DFT results

In the lab, SrF2 (Fm-3m) shows a volume of 15.54 Å³/atom (diffraction). PBE+D3(BJ) predicts that cubic SrF2 in Fm-3m has a mean atomic volume of 16.7 Å^3/atom.